Computed values

rhombohedral YSc4Al3N8 in R3m was studied in DFT (PBEsol), where its single-crystal elastic constant C33 equals 476.4 GPa, its single-crystal elastic constant C44 equals 143.4 GPa and its Poisson's ratio (Hill) equals 0.224.
Within DFT (PBEsol), tetragonal HgZnSTe in P-4m2 is found to have a single-crystal elastic constant C33 of 70.91 GPa, a single-crystal elastic constant C44 of 8.61 GPa and a Poisson's ratio (Hill) of 0.394.
trigonal Ti6Bi2N in P-3m1 was studied in DFT (PBEsol), where its single-crystal elastic constant C33 equals 221.9 GPa, its single-crystal elastic constant C44 equals 37.53 GPa, its Poisson's ratio (Hill) equals 0.372, its polycrystalline longitudinal sound velocity equals 4.565 km/s, its polycrystalline transverse sound velocity equals 2.062 km/s and its Debye temperature from elastic wave velocities equals 272.8 K.
trigonal Pd4Cu3Al2 in P-3m1 was studied in DFT (PBEsol), where its single-crystal elastic constant C33 equals 314.6 GPa, its single-crystal elastic constant C44 equals 55.49 GPa, its Poisson's ratio (Hill) equals 0.345, its polycrystalline longitudinal sound velocity equals 5.272 km/s, its polycrystalline transverse sound velocity equals 2.566 km/s and its Debye temperature from elastic wave velocities equals 363.2 K.
Within DFT (PBEsol), tetragonal ZrTiGe in I4/mmm is found to have a single-crystal elastic constant C33 of 285.3 GPa, a single-crystal elastic constant C44 of 85.72 GPa and a Poisson's ratio (Hill) of 0.288.
tetragonal Al2SnTe in I-42d was studied in BEEF-vdW, where its single-crystal elastic constant C33 equals 61.58 GPa, its single-crystal elastic constant C44 equals 28.17 GPa, its ω_max(Γ) of the simulation cell equals 326.3 cm⁻¹, its Poisson's ratio (Hill) equals 0.259, its polycrystalline longitudinal sound velocity equals 4.197 km/s and its polycrystalline transverse sound velocity equals 2.395 km/s.
tetragonal CuO in P42/mmc was studied in hybrid DFT (HSE06), where its single-crystal elastic constant C33 equals 374.2 GPa, its single-crystal elastic constant C44 equals 7.01 GPa, its Poisson's ratio (Hill) equals 0.442, its polycrystalline longitudinal sound velocity equals 5.491 km/s, its polycrystalline transverse sound velocity equals 1.770 km/s and its Debye temperature from elastic wave velocities equals 270.7 K. As measured, CuO (C2/c) has a Poisson's ratio of 0.31 (polycrystal, measured elastic data extrapolated to full density) and a Debye temperature of 390 K (calorimetric, low-temperature heat capacity).
Within DFT (PBEsol), hexagonal Ti3Nb3GeSi2 in P-62m is found to have a single-crystal elastic constant C33 of 247.2 GPa, a single-crystal elastic constant C44 of 106.4 GPa, a Poisson's ratio (Hill) of 0.288, a polycrystalline longitudinal sound velocity of 6.750 km/s, a polycrystalline transverse sound velocity of 3.685 km/s and a Debye temperature from elastic wave velocities of 488.3 K.
Within DFT (PBEsol), tetragonal MgTi2Ga2 in P4/mbm is found to have a single-crystal elastic constant C33 of 145.6 GPa, a single-crystal elastic constant C44 of 109.3 GPa, a Poisson's ratio (Hill) of 0.215, a polycrystalline longitudinal sound velocity of 6.263 km/s, a polycrystalline transverse sound velocity of 3.775 km/s and a Debye temperature from elastic wave velocities of 487.8 K.
Within DFT (PBEsol), hexagonal YNiZn4 in P-6m2 is found to have a single-crystal elastic constant C33 of 207.1 GPa, a single-crystal elastic constant C44 of 55.48 GPa and a Poisson's ratio (Hill) of 0.286.
Within rVV10, rhombohedral Ag2RhCl6 in R-3 is found to have a single-crystal elastic constant C33 of 28.84 GPa, a single-crystal elastic constant C44 of 6.50 GPa and a Poisson's ratio (Hill) of 0.369.
tetragonal Ca3La4 in I4/mmm was studied in DFT (PBEsol), where its single-crystal elastic constant C33 equals 33.36 GPa, its single-crystal elastic constant C44 equals 18.97 GPa, its Poisson's ratio (Hill) equals 0.267, its polycrystalline longitudinal sound velocity equals 3.010 km/s, its polycrystalline transverse sound velocity equals 1.697 km/s and its Debye temperature from elastic wave velocities equals 168.8 K.
Within hybrid DFT (HSE06), La8GeSe4S3 in R-3m is found to have a single-crystal elastic constant C33 of 108.8 GPa, a single-crystal elastic constant C44 of 61.25 GPa and a Poisson's ratio (Hill) of 0.266.
trigonal Sn2PbP2Se6 in P-3 was studied in DFT (r2SCAN), where its single-crystal elastic constant C33 equals 55.27 GPa, its single-crystal elastic constant C44 equals 18.58 GPa, its ΔH_mix relative to Sn3P2Se6 (P-3) and Pb3P2Se6 (P-3) equals 6.067 meV/atom, its Poisson's ratio (Hill) equals 0.361, its polycrystalline longitudinal sound velocity equals 3.127 km/s and its polycrystalline transverse sound velocity equals 1.456 km/s.
rhombohedral Ti2Co3Ir3 in R-3m was studied in SOGGA, where its single-crystal elastic constant C33 equals 558.0 GPa, its single-crystal elastic constant C44 equals 127.8 GPa, its Poisson's ratio (Hill) equals 0.274, its polycrystalline longitudinal sound velocity equals 5.941 km/s, its polycrystalline transverse sound velocity equals 3.314 km/s and its Debye temperature from elastic wave velocities equals 471.5 K.
Within hybrid DFT (HSE06), TaWCr2 in P4/mmm is found to have a single-crystal elastic constant C33 of 511.1 GPa, a single-crystal elastic constant C44 of 73.06 GPa and a Poisson's ratio (Hill) of 0.329.
Within DFT (PBEsol), tetragonal Sr2RhAgN in P4/mmm is found to have a single-crystal elastic constant C33 of 295.6 GPa, a single-crystal elastic constant C44 of 26.12 GPa, a Poisson's ratio (Hill) of 0.278, a polycrystalline longitudinal sound velocity of 4.423 km/s, a polycrystalline transverse sound velocity of 2.451 km/s and a Debye temperature from elastic wave velocities of 292.2 K.
Within DFT (PBEsol), hexagonal ScZrSnC in P-6m2 is found to have a single-crystal elastic constant C33 of 223.4 GPa, a single-crystal elastic constant C44 of 74.56 GPa, a Poisson's ratio (Hill) of 0.221, a polycrystalline longitudinal sound velocity of 6.024 km/s, a polycrystalline transverse sound velocity of 3.607 km/s and a Debye temperature from elastic wave velocities of 456.5 K.
Within DFT (PBEsol), trigonal Ca2Au2AsSb in P3m1 is found to have a single-crystal elastic constant C33 of 46.47 GPa, a single-crystal elastic constant C44 of 32.43 GPa, a Poisson's ratio (Hill) of 0.277, a polycrystalline longitudinal sound velocity of 3.461 km/s, a polycrystalline transverse sound velocity of 1.924 km/s and a Debye temperature from elastic wave velocities of 225.1 K.
hexagonal LiBC in P-6m2 was studied in GAM, where its single-crystal elastic constant C33 equals 200.8 GPa, its single-crystal elastic constant C44 equals 35.98 GPa and its Poisson's ratio (Hill) equals 0.184.
Within hybrid DFT (HSE06), Hf2PtNiSi2 in R3m is found to have a single-crystal elastic constant C33 of 297.9 GPa, a single-crystal elastic constant C44 of 81.23 GPa, a Poisson's ratio (Hill) of 0.287, a polycrystalline longitudinal sound velocity of 5.119 km/s, a polycrystalline transverse sound velocity of 2.799 km/s and a Debye temperature from elastic wave velocities of 359.4 K.
Within DFT (r2SCAN), trigonal Pt2AgS3 in P-3m1 is found to have a single-crystal elastic constant C33 of 75.73 GPa, a single-crystal elastic constant C44 of 13.11 GPa, a Poisson's ratio (Hill) of 0.347, a polycrystalline longitudinal sound velocity of 3.412 km/s, a polycrystalline transverse sound velocity of 1.653 km/s and a Debye temperature from elastic wave velocities of 208.2 K.
Within DFT (PBEsol), tetragonal Sc7InN8 in P4/mmm is found to have a single-crystal elastic constant C33 of 385.3 GPa, a single-crystal elastic constant C44 of 155.4 GPa and a Poisson's ratio (Hill) of 0.206.
hexagonal Y3Ir2In4 in P-6 was studied in hybrid DFT (HSE06), where its single-crystal elastic constant C33 equals 106.2 GPa, its single-crystal elastic constant C44 equals 64.35 GPa and its Poisson's ratio (Hill) equals 0.315.
V2MoRu3 in P4/mmm was studied in DFT (PBEsol), where its single-crystal elastic constant C33 equals 368.5 GPa, its single-crystal elastic constant C44 equals 107.0 GPa, its Poisson's ratio (Hill) equals 0.348, its polycrystalline longitudinal sound velocity equals 6.313 km/s, its polycrystalline transverse sound velocity equals 3.045 km/s and its Debye temperature from elastic wave velocities equals 427.0 K.
Within DFT (PBEsol), WMoPd4 in P4/mmm is found to have a single-crystal elastic constant C33 of 350.5 GPa, a single-crystal elastic constant C44 of 126.9 GPa, a Poisson's ratio (Hill) of 0.307, a polycrystalline longitudinal sound velocity of 5.335 km/s, a polycrystalline transverse sound velocity of 2.815 km/s and a Debye temperature from elastic wave velocities of 382.6 K.
Within WC, trigonal SrLaZn2Si2 in P-3m1 is found to have a single-crystal elastic constant C33 of 93.91 GPa, a single-crystal elastic constant C44 of 47.20 GPa, a Poisson's ratio (Hill) of 0.201, a polycrystalline longitudinal sound velocity of 5.173 km/s, a polycrystalline transverse sound velocity of 3.164 km/s and a Debye temperature from elastic wave velocities of 367.9 K.
rhombohedral Y4RuIr2 in R-3m was studied in DFT (PBEsol), where its single-crystal elastic constant C33 equals 144.8 GPa, its single-crystal elastic constant C44 equals 55.69 GPa, its Poisson's ratio (Hill) equals 0.335, its polycrystalline longitudinal sound velocity equals 4.183 km/s, its polycrystalline transverse sound velocity equals 2.083 km/s and its Debye temperature from elastic wave velocities equals 249.5 K.
tetragonal Y4Ir3Au in P4/mmm was studied in HISS, where its single-crystal elastic constant C33 equals 216.5 GPa, its single-crystal elastic constant C44 equals 63.09 GPa and its Poisson's ratio (Hill) equals 0.285.
tetragonal Rb2TeBr4I2 in I4/m was studied in DFT (r2SCAN), where its single-crystal elastic constant C33 equals 19.54 GPa, its single-crystal elastic constant C44 equals 4.88 GPa, its Poisson's ratio (Hill) equals 0.308, its polycrystalline longitudinal sound velocity equals 2.037 km/s, its polycrystalline transverse sound velocity equals 1.073 km/s and its Debye temperature from elastic wave velocities equals 105.3 K.
trigonal InAl2P2Sb in P3m1 was studied in DFT (PBEsol), where its single-crystal elastic constant C33 equals 127.7 GPa, its single-crystal elastic constant C44 equals 23.01 GPa, its Poisson's ratio (Hill) equals 0.317, its HV (empirical estimate) equals 3.932 GPa, its polycrystalline longitudinal sound velocity equals 4.938 km/s and its polycrystalline transverse sound velocity equals 2.556 km/s.
TiPd7 in I4/mmm was studied in DFT (PBEsol), where its single-crystal elastic constant C33 equals 267.6 GPa, its single-crystal elastic constant C44 equals 105.9 GPa, its Poisson's ratio (Hill) equals 0.337, its polycrystalline longitudinal sound velocity equals 5.170 km/s, its polycrystalline transverse sound velocity equals 2.567 km/s and its Debye temperature from elastic wave velocities equals 351.6 K.